Calculated properties

[r2SCAN] CsTl4F5 (P21/m) (remark: without LO-TO splitting): top zone-centre optical mode = 322 cm⁻¹
[r2SCAN] BeF2 (I-4m2, tetragonal) (remark: without LO-TO splitting): top zone-centre optical mode = 948 cm⁻¹
[r2SCAN+rVV10] zinc blende BeSe (F-43m, cubic) (remark: without LO-TO splitting): top zone-centre optical mode = 502 cm⁻¹; vs experimental value: BeSe (F-43m): highest zone-centre phonon 501 cm⁻¹ (film, Raman scattering)
[r2SCAN] NaAcO2 (I41/amd, tetragonal) (remark: without LO-TO splitting): top zone-centre optical mode = 356 cm⁻¹
[r2SCAN] LuSF (P4/nmm, tetragonal) (remark: without LO-TO splitting): top zone-centre optical mode = 379 cm⁻¹
[r2SCAN+rVV10] AgBrCl (C2/m) (remark: without LO-TO splitting): top zone-centre optical mode = 249 cm⁻¹
[r2SCAN] YbZrF6 (Fm-3m, cubic) (remark: without LO-TO splitting): top zone-centre optical mode = 564 cm⁻¹
[r2SCAN] LiInS2 (Pm, monoclinic) (remark: without LO-TO splitting): top zone-centre optical mode = 438 cm⁻¹; vs experimental value: LiInS2 (Pna21): highest zone-centre phonon 400.4 cm⁻¹ (single crystal, polarized infrared reflectivity fit)